1. Nb₁₄TaC₆N₉ (Cm): r²SCAN unit-cell edge length a 7.725 Å, b-axis length 8.980 Å, lattice parameter c 10.03 Å
2. orthorhombic barium dibromide (Pnma), substitutional selenium on the bromine site (3-fold site), 1 of 16 replaced: r²SCAN unit-cell edge length a 8.340 Å, b-axis length 4.918 Å, lattice parameter c 10.10 Å, average of the 3 shortest interatomic distances from the doping site 3.458 Å, volume change per atom 0.156 %
3. Sn2S3Te (P3m1): PBE+D3(BJ) unit-cell edge length a 3.753 Å, lattice parameter c 11.99 Å
4. vanadium(IV) sulfide (P3̄m1): PBE+D3(BJ) unit-cell edge length a 3.140 Å, lattice parameter c 5.608 Å, density ρ 3.990 g/cm³, mean nearest-neighbour distance 2.332 Å, average layer spacing d_avg 5.608 Å; vs expt.: a = 3.29, c = 5.66 Å (octahedral, metal-rich sample)
5. Au2CuSn3 (P-3m1), Pb substituting for Sn (site 1 of 3), 1 in 18: PBEsol unit-cell edge length a 4.274 Å, lattice parameter c 16.05 Å, average of the 6 shortest interatomic distances from the doping site 2.856 Å, volume change per atom 0.553 %
6. monoclinic KO₃Cl (P2₁/m): r²SCAN unit-cell edge length a 4.656 Å, b-axis length 5.569 Å, lattice parameter c 6.902 Å; vs expt.: a = 4.657, b = 5.591, c = 7.099 Å (single crystal, single-crystal X-ray diffraction, on the paper's own axes)
7. Pt₂ThSi₂ (Immm), at a (100) biaxial strain of -1.2%: PBEsol unit-cell edge length a 4.165 Å, b-axis length 4.266 Å, lattice parameter c 9.787 Å
8. S (P3221), As substituting for S, 1 in 27: PBE unit-cell edge length a 5.035 Å, lattice parameter c 4.418 Å, average of the 2 shortest interatomic distances from the doping site 2.269 Å, volume change per atom 2.213 %